First-principles data

PBEsol run on In₂ZnSr₃ (#123) finished: ρ0 × λ (∥ c) = 14.01 10⁻¹⁶ Ω m²
r2SCAN+D4 run on beryllium oxide (#223), external pressure of 15 GPa finished: calculated E_gap = 6.05 eV [experimental value: BeO (wurtzite, P63mc) at ambient pressure: band gap 10.6 eV]